With HSE06, we obtain for tetragonal NbRu<sub>5</sub>Al<sub>4</sub> (P4/mmm) a mean atomic volume of 13.7 Å³ per atom.
Calculations on BeAg2GeTe3Se (#1) with HSE06 yield an enthalpy of formation of -0.29 eV per atom.
With HSE06, we obtain for cubic K<sub>2</sub>NaAgF<sub>6</sub> (Fm-3m) (remark: doubtful: a missing or small moment may come from starting with too little spin, or none) a density of electronic states g(E) within roughly 0.2 eV on either side of the Fermi level of 0.836 states/eV per atom.
With PBEsol+SOC, we obtain for VCu4 (C2/m) (remark: not the ground state) a density of electronic states g(E) within roughly 0.4 eV on either side of the Fermi level of 0.753 states/eV per atom, a largest on-site spin moment of 1.268 μ_B and a maximum on-site orbital magnetic moment (absolute value) of 0.009 μ_B.
With r2SCAN, we obtain for YNiAs (P63/mmc) an enthalpy of formation of -1.18 eV per atom.
Calculations on tetragonal TaIr<sub>2</sub>Cu (P4/mmm) with HSE06 yield a density of electronic states g(E) within roughly 0.2 eV on either side of the Fermi level of 0.137 states/eV per atom.
With MACE-MPA-0 (machine-learned potential), we obtain for CaPtAu2 (P4/mmm) a mean atomic volume of 18.8 Å³ per atom.
When unstrained BaNi2As2 (I4/mmm) is measured, the plasma energy is 4.33 eV (single crystal, in the basal plane, 300 K, reflectance) and the plasma energy is 4.67 eV (single crystal, in the basal plane, 300 K, reflectance). With r2SCAN, we obtain for tetragonal BaNi<sub>2</sub>As<sub>2</sub> (I4/mmm) (at the lattice parameters of BaRu<sub>2</sub>As<sub>2</sub>) a density of electronic states g(E) within roughly 0.2 eV on either side of the Fermi level of 0.730 states/eV per atom, a direction-averaged Drude plasma frequency of 4.447 eV, an ω<sub>p</sub> (basal plane) of 5.157 eV, a Drude plasma energy ħω_p along the c axis of 2.477 eV, an orientation-averaged ρλ product of 12.21 10⁻¹⁶ Ω m² and an ab-plane ρ × λ of 9.283 10⁻¹⁶ Ω m².
Calculations on tetragonal Sc<sub>2</sub>HgAl (P4/mmm) with PET-OMAD-S (machine-learned potential) yield a mean atomic volume of 19.9 Å³ per atom.
With TM, we obtain for HfMoCu (P4/nmm) (remark: doubtful: the cell isn't fully relaxed) a mean atomic volume of 15.9 Å³ per atom.
Calculations on orthorhombic ordered In<sub>0.5</sub>Al<sub>0.5</sub>P<sub>0.5</sub>Sb<sub>0.5</sub> (Pmm2) (under 3 GPa pressure) with r2SCAN yield a longest Sb–neighbour distance in the first coordination sphere of 2.733 Å and a volume strain ε<sub>V</sub> of -4.316 %.
With HSE06, we obtain for rhombohedral ZnTlAsSe (R3m) (remark: without LO-TO splitting) a top zone-centre optical mode of 218 cm-1.
Calculations on monoclinic K<sub>6</sub>F<sub>4</sub>BrCl (C2/m) with PBEsol yield a mean atomic volume of 24.2 Å³ per atom.
Calculations on orthorhombic ScAgAlSn (Pmmm) with HSE06 yield a transverse sound velocity v<sub>t</sub> of the polycrystalline aggregate of 2.673 km s⁻¹ and a Debye temperature Θ<sub>D</sub> from the average sound velocity of 328.8 K.
Calculations on triclinic SrHfSe<sub>3</sub> (P-1) with PBEsol yield an enthalpy of formation of -1.55 eV per atom.
With r2SCAN+D3(BJ)-ATM+SOC, we obtain for ThSi2-type YSi<sub>2</sub> (I4<sub>1</sub>/amd) a density of electronic states g(E) within roughly 0.2 eV on either side of the Fermi level of 0.402 states/eV per atom.